Compound	Space group	System	Method	V/N [Å^3/atom]	observed
SrAu4In	F-43m	-	GGA-PBEsol	20.7	-
Li3PO4	I-42m	-	r²SCAN	9.6	Li3PO4 (Pnma): volume 9.93 Å³/atom (diffraction)
orthorhombic V₂HfC₂	Immm	-	HSE	11.9	-
HgSiTe	P3m1	-	r2SCAN+rVV10	25.0	-
γ-Ca₂SiO₄	-	-	DFT-LDA	13.1	volume 14.02 Å³/atom (diffraction)
monoclinic Sn₂ReTiS₈	C2/m	-	GGA-PBEsol	21.6	-
ScHBrI	R3m	-	HSE06+D3(BJ)	20.3	-
trigonal ordered Zn₀.₅Hg₀.₅Se₀.₅Te₀.₅	P3m1	(001)-plane biaxial strain: +3%	rev-vdW-DF2	31.2	-
tetragonal Ag₂NaCl₃	I4/mmm	-	DFT-LDA	19.5	-
tetragonal Al₄CuRh₂	P4/mmm	-	r²SCAN	14.6	-
Ti4Ni4In2BiSb	I-4	-1.5% biaxial strain in the (001) plane	DFT-LDA	16.4	-
trigonal PdNa₂C₂	P3̄m1	[0001] axis strained uniaxially by -1.2%	PET-MAD-S 1.6+D3(BJ) (machine-learned potential)	17.2	-